DFT results

[r2SCAN] CaMg₇ScSn (Amm2): V/N = 24.4 Å3/atom
[r2SCAN+rVV10] BaCaF₁₀Y₂ (Cmc2₁): V/N = 13.7 Å3/atom
[r2SCAN] CN₄Ti₂ (I4/mmm): V/N = 15.2 Å3/atom
[PBEsol] Al₃Pd (Cmcm): V/N = 15.8 Å3/atom
[r2SCAN+U] Ca₃MoO₆ (R3̄c): V/N = 13.5 Å3/atom
[r2SCAN] lithium zinc antimonide (LiZnSb) (F4̄3m): V/N = 20.4 Å3/atom
[HSE06+D3] S₄Sn₂Th (P2/c): V/N = 25.0 Å3/atom
[r2SCAN] Sn₅Te₆ (P1̄): V/N = 32.6 Å3/atom
[r2SCAN+rVV10] Hf₇Ni₈Sb₄Sn₄ (I4̄m2): V/N = 19.0 Å3/atom
[r2SCAN] N₂SrZr (R3̄m): V/N = 14.6 Å3/atom
[r2SCAN+rVV10] GaSCl (P3m1): V/N = 23.3 Å3/atom
[HSE06] AgBi₂O₁₀SbTe₂ (P1̄): V/N = 14.9 Å3/atom
[r2SCAN] antimony trioxide (Sb₂O₃) (P2₁/m): V/N = 18.6 Å3/atom; vs expt.: Sb2O3 (Fd-3m): volume 17.34 Å³/atom (diffraction)
[r2SCAN] Al₃Rh₂Ru₂Sn₂ (I4/mmm): V/N = 15.7 Å3/atom
[r2SCAN+rVV10] AgBaGeKTe₄ (I222): V/N = 32.1 Å3/atom
[r2SCAN] copper(II) chromate (CuCrO₄) (Cmcm): V/N = 11.6 Å3/atom